Calculated properties

At the HSE level, spinel Ga₂O₄Zn [#227] (remark: without LO-TO splitting) shows an ω_max(Γ) of 716 cm^-1. Experiment gives Ga2O4Zn (Fd-3m) a highest zone-centre phonon of 714 cm⁻¹ (Raman). According to BLYP, alpha-MoO₃ [#62] (remark: it relaxed far from the starting structure; without LO-TO splitting) has an ω_max(Γ) of 1003 cm^-1. In the lab, it shows a highest zone-centre phonon of 996 cm⁻¹ (298 K, b_u Mo-O stretch, infrared). According to RPBE, zircon-type NdO₄V (remark: without LO-TO splitting) has an ω_max(Γ) of 843 cm^-1. Measurements on it find a highest zone-centre phonon of 871 cm⁻¹ (Raman). At the SCAN level, B1 INa (remark: without LO-TO splitting) shows an ω_max(Γ) of 119 cm^-1. As measured, INa (Fm-3m) has a highest zone-centre phonon of 115 cm⁻¹ (film, far-infrared transmission). At the r2SCAN0 level, rock-salt BrRb [#225] (remark: without LO-TO splitting) shows an ω_max(Γ) of 88 cm^-1. In the lab, BrRb (Fm-3m) shows a highest zone-centre phonon of 88 cm⁻¹ (film, far-infrared transmission). At the GGA-PBE level, ZrS3 [P21/m] (remark: without LO-TO splitting) shows an ω_max(Γ) of 519 cm^-1. Measurements on ZrS3 (P21/m) find a highest zone-centre phonon of 529 cm⁻¹ (298 K, Ag mode, Raman). At the r2SCAN+D3 level, Ta2AlC MAX phase [P63/mmc] (remark: without LO-TO splitting) shows an ω_max(Γ) of 675 cm^-1. At the revPBE+D3 level, GaSb (remark: without LO-TO splitting) shows an ω_max(Γ) of 227 cm^-1. When GaSb (F-43m) is measured, the highest zone-centre phonon is 226 cm⁻¹ (by Raman scattering, on a bulk sample). According to optB86b-vdW, Ag2WO4 [Pnn2] (remark: without LO-TO splitting) has an ω_max(Γ) of 852 cm^-1. When Ag2WO4 (Fd-3m) is measured, the highest zone-centre phonon is 912 cm⁻¹ (powder, micro-Raman). According to revPBE+D3, rock-salt MgS (remark: without LO-TO splitting) has an ω_max(Γ) of 271 cm^-1. Experiment gives it a highest zone-centre phonon of 240 cm⁻¹ (infrared spectroscopy). According to DFT-LDA, 3R-CuLaO₂ (remark: without LO-TO splitting) has an ω_max(Γ) of 674 cm^-1. Experimentally, CuLaO2 (R-3m) has a highest zone-centre phonon of 652 cm⁻¹ (3-layer polytype, powder, Raman). According to vdW-DF2, wulfenite (PbMoO4) [I41/a] (remark: without LO-TO splitting) has an ω_max(Γ) of 821 cm^-1. In the lab, it shows a highest zone-centre phonon of 866 cm⁻¹ (powder, Raman). According to PET-MAD, harmonic, on a structure that the potential relaxed and DFT didn't, cadmoselite (CdSe) (remark: without LO-TO splitting) has an ω_max(Γ) of 184 cm^-1. At the AM05 level, LiO₄Ti₂ spinel (remark: without LO-TO splitting) shows an ω_max(Γ) of 628 cm^-1. In the lab, LiO4Ti2 (Fd-3m) shows a highest zone-centre phonon of 625 cm⁻¹ (at 294 K, by Raman scattering, on a single-crystalline film). At the r2SCAN+D3 level, rock-salt EuSe [#225] (remark: without LO-TO splitting) shows an ω_max(Γ) of 140 cm^-1. Measurements on it find a zone-centre TO phonon of 130 cm⁻¹ (cubic, 4.2 K, Raman scattering). According to revPBE, YAG (Al₅O₁₂Y₃) [#230] (remark: without LO-TO splitting) has an ω_max(Γ) of 818 cm^-1. In experiments on it, the highest zone-centre phonon is 857 cm⁻¹ (garnet, powder, 300 K, Raman spectroscopy).